Hf$_2$TiO$_6$ in Pbcn, orthorhombic by HSE06 hybrid DFT => ΔH$_f$ -3.47 eV atom⁻¹
Cs$_4$PrSc$_3$P$_8$S$_{28}$ in C2, monoclinic by HSEsol => ΔH$_f$ -0.98 eV atom⁻¹
Tb$_4$Cu$_4$Ga$_8$H in P2, monoclinic, treated as non-magnetic by r2SCAN meta-GGA => ΔH$_f$ -0.52 eV atom⁻¹
K2Ga4O7 in P-31m by r2SCAN+rVV10 => ΔH$_f$ -2.13 eV atom⁻¹
Y4In2O in I4/mmm by r2SCAN+rVV10 => ΔH$_f$ -1.32 eV atom⁻¹
barium sulfate (BaSO$_4$) in Pnma, orthorhombic by HSE06 hybrid DFT => ΔH$_f$ -2.35 eV atom⁻¹; vs lab value: formation enthalpy -1473 kJ/mol (barite, 298 K)
DyFe6Ge6 in Cmcm, no. 63 by r2SCAN meta-GGA => ΔH$_f$ -0.22 eV atom⁻¹
Li$_3$Ag$_3$Sn in R3m, rhombohedral by r2SCAN+rVV10 => ΔH$_f$ -0.20 eV atom⁻¹
AgAlSnS$_4$ in I-4, tetragonal by r2SCANh => ΔH$_f$ -0.73 eV atom⁻¹
Pd$_2$Al$_5$ in C2/c, monoclinic by r2SCAN meta-GGA => ΔH$_f$ -0.53 eV atom⁻¹
La$_3$Co$_2$Ga$_3$ in C2/m, monoclinic by r2SCAN meta-GGA => ΔH$_f$ -0.46 eV atom⁻¹
SrCd$_2$Ge$_2$ in I4/mmm, tetragonal by r2SCAN meta-GGA => ΔH$_f$ -0.36 eV atom⁻¹
GeXe$_{15}$N$_{16}$H$_{16}$O$_{48}$F$_{32}$ in Cm, monoclinic by r2SCAN+D4 => ΔH$_f$ -0.58 eV atom⁻¹
ZrTa$_2$C$_2$ in Immm, orthorhombic by r2SCAN meta-GGA => ΔH$_f$ -0.76 eV atom⁻¹
Cu$_2$InBSe$_4$ in I-4, tetragonal by DFT (PBEsol) => ΔH$_f$ -0.24 eV atom⁻¹
(XeF2)(IF5) in I4/m by r2SCAN+rVV10 => ΔH$_f$ -1.43 eV atom⁻¹
LaPa2O6 in P-3m1 by HSE06 hybrid DFT => ΔH$_f$ -3.81 eV atom⁻¹
MgCoOS in P63mc by r2SCAN+rVV10 => ΔH$_f$ -1.51 eV atom⁻¹
Pt$_2$Ga$_3$ in P-3m1, trigonal by r2SCAN meta-GGA => ΔH$_f$ -0.64 eV atom⁻¹
Ag2CuPTe4 in I-4, no. 82 by HSEsol => ΔH$_f$ -0.05 eV atom⁻¹
Ho3Er3MnBi2 in P-62m by r2SCAN meta-GGA => ΔH$_f$ -0.55 eV atom⁻¹
A15 Nb$_3$Au by r2SCAN+rVV10 => ΔH$_f$ -0.13 eV atom⁻¹
TaSi in P4/nmm, tetragonal by r2SCAN meta-GGA => ΔH$_f$ -0.32 eV atom⁻¹
Sr$_2$ScWO$_6$ in R-3, rhombohedral by r2SCAN+U => ΔH$_f$ -3.18 eV atom⁻¹
Sr$_4$FeO$_6$ in C2/c, monoclinic by r2SCAN meta-GGA => ΔH$_f$ -2.62 eV atom⁻¹
CuScS$_2$ in P3m1, trigonal by r2SCAN meta-GGA => ΔH$_f$ -1.49 eV atom⁻¹
monoclinic ferric arsenate in P2$_1$/c, monoclinic by r2SCAN+rVV10 => ΔH$_f$ -1.49 eV atom⁻¹; vs lab value: formation enthalpy -899 kJ/mol (298.15 K, calorimetry)
calcium hafnate (CaHfO$_3$) in R-3, rhombohedral by r2SCAN meta-GGA => ΔH$_f$ -3.62 eV atom⁻¹; vs lab value: CaHfO3 (Pnma): formation enthalpy -425.1 kcal/mol (298 K)
Hf2Cr2C3 in C2/m by DFT (PBEsol) => ΔH$_f$ -0.61 eV atom⁻¹
CdGa$_4$Sb$_4$S in R3m, rhombohedral by r2SCAN+rVV10 => ΔH$_f$ -0.31 eV atom⁻¹
MgPdAl in Amm2 by r2SCAN meta-GGA => ΔH$_f$ -0.54 eV atom⁻¹
RhPt$_2$Bi$_4$ in C2/m, monoclinic by r2SCAN meta-GGA => ΔH$_f$ -0.26 eV atom⁻¹